At the hybrid DFT (HSE06) level, triclinic GeLu<sub>3</sub>O<sub>24</sub>V<sub>7</sub>W in P1 shows a calculated min. direct gap of 2.56 eV, a ρ<sub>calc</sub> of 6.03 g/cm^3 and an energy above the convex hull of competing phases of 74 meV per atom.
According to hybrid DFT (HSE06), triclinic H<sub>10</sub>MgRb<sub>2</sub>Si<sub>2</sub>Zn<sub>2</sub> in P-1 has a calculated min. direct gap of 4.41 eV.
According to HSE06+D3, monoclinic InPS<sub>2</sub>Se<sub>2</sub> in P2<sub>1</sub> has a calculated min. direct gap of 2.98 eV and a ρ<sub>calc</sub> of 4.11 g/cm^3.
At the hybrid DFT (HSE06) level, Ag2CuNbTe4 in P-42m shows a calculated min. direct gap of 1.97 eV and a calculated SOC-corrected band gap of 1.41 eV.
Measurements on SnWO4 (Pnna) find a band gap of 1.7 eV (α (orthorhombic), indirect, approximate). Measurements on SnWO4 (β, P213) find an optical gap of 2.91 eV (powder, microcubes). According to hybrid DFT (HSE06), orthorhombic SnWO<sub>4</sub> (tin(II) tungstate) in Pnna has a calculated min. direct gap of 2.15 eV and a calculated SOC-corrected band gap of 2.05 eV.
According to hybrid DFT (HSE06), trigonal Ba<sub>4</sub>K<sub>3</sub>Na<sub>5</sub>O<sub>8</sub> in P-3m1 has a calculated min. direct gap of 3.71 eV.
As measured, NaBa2Nb5O15 (Cmm2) has a smallest direct gap of 3.65 eV (single crystal, undoped polydomain crystal, grown from Na-poor composition, optical absorption) and a band gap of 3.47 eV (single crystal, indirect, undoped polydomain crystal, grown from Na-poor composition, optical absorption). As measured, NaBa2Nb5O15 (phase not stated) has a density of 5.41 g/cm³ (single crystal). At the hybrid DFT (HSE06) level, tungsten bronze sodium barium niobate in P4bm shows a calculated min. direct gap of 4.17 eV, a calculated SOC-corrected band gap of 4.12 eV, a ρ<sub>calc</sub> of 5.31 g/cm^3 and an energy above the convex hull of competing phases of 13 meV per atom.
According to hybrid DFT (HSE06), monoclinic GaHfScSe<sub>4</sub> in P2<sub>1</sub>/m has a calculated min. direct gap of 0.64 eV and a calculated SOC-corrected band gap of 0.61 eV.
In experiments on CsCdBr3 (P63/mmc), the optical gap is 4.1 eV (experimental value quoted from earlier work). At the r2SCAN+rVV10 level, cubic perovskite cesium cadmium tribromide in Pm-3m shows a calculated min. direct gap of 1.86 eV.
According to hybrid DFT (HSE06), monoclinic BiCa<sub>2</sub>Cs<sub>2</sub>Sb in P2<sub>1</sub>/m has a calculated min. direct gap of 2.07 eV and a calculated SOC-corrected band gap of 1.71 eV.
At the hybrid DFT (HSE06) level, orthorhombic Al<sub>2</sub>Cl<sub>5</sub>CuS in Pmna shows a calculated min. direct gap of 4.54 eV.
According to hybrid DFT (HSE06), tetragonal Na<sub>2</sub>S<sub>12</sub>Zn<sub>11</sub> in P-4m2 has a calculated min. direct gap of 3.20 eV.
According to DFT (r2SCAN), tetragonal ordered Nd<sub>2</sub>Te<sub>0.5</sub>Se<sub>2.5</sub> in I-4 (remark: 4f levels left out) has a calculated min. direct gap of 1.43 eV.
According to hybrid DFT (HSE06), tetragonal AsCeNZn in P4/nmm has a calculated min. direct gap of 0.77 eV.
According to hybrid DFT (HSE06), trigonal Ni<sub>6</sub>O<sub>9</sub>V<sub>2</sub> in P-31c has a calculated min. direct gap of 2.92 eV, a ρ<sub>calc</sub> of 6.10 g/cm^3 and an energy above the convex hull of competing phases of 44 meV per atom.
At the hybrid DFT (HSE06) level, Y2CdWO7 in Cmcm shows a calculated min. direct gap of 2.86 eV.
At the HSEsol level, monoclinic Ge<sub>2</sub>OSSr<sub>6</sub> in P2<sub>1</sub>/c shows a calculated min. direct gap of 1.14 eV, a calculated SOC-corrected band gap of 1.12 eV, a ρ<sub>calc</sub> of 4.15 g/cm^3 and an energy above the convex hull of competing phases of 67 meV per atom.
Measurements on Cu2ZnSiS4 (Pmn21) find a smallest direct gap of 3.48 eV (wurtz-stannite, single crystal, E parallel to c, extrapolated to 0 K, piezoreflectance) and a density of 3.94 g/cm³ (orthorhombic wurtz-stannite, observed). At the hybrid DFT (HSE06) level, orthorhombic Cu<sub>2</sub>ZnSiS<sub>4</sub> (CZSiS) in Pmn2<sub>1</sub> shows a calculated min. direct gap of 2.64 eV, a ρ<sub>calc</sub> of 3.95 g/cm^3 and an energy above the convex hull of competing phases of -24 meV per atom.
At the hybrid DFT (HSE06) level, cubic lead titanium oxide shows a calculated min. direct gap of 2.74 eV and a calculated SOC-corrected band gap of 2.69 eV.
When MoTe2 (P63/mmc) is measured, the smallest direct gap is 1.06 eV (spectroscopic ellipsometry). At the r2SCAN+rVV10 level, 2H-molybdenum(IV) telluride in P6<sub>3</sub>/mmc shows a calculated min. direct gap of 1.09 eV.
At the hybrid DFT (HSE06) level, trigonal B<sub>2</sub>HfO<sub>5</sub> in P3<sub>1</sub>21 shows a calculated min. direct gap of 5.70 eV.
At the hybrid DFT (HSE06) level, tetragonal Br<sub>4</sub>Li<sub>2</sub>Sr in P4<sub>1</sub>22 shows a calculated min. direct gap of 5.82 eV.
At the hybrid DFT (HSE06) level, AgMg4V3O12 in I-42d shows a calculated min. direct gap of 3.94 eV and a calculated SOC-corrected band gap of 3.71 eV.
At the hybrid DFT (HSE06) level, Ba5O(O2)4 in C2/m shows a calculated min. direct gap of 3.80 eV, a ρ<sub>calc</sub> of 5.62 g/cm^3 and an energy above the convex hull of competing phases of 2 meV per atom.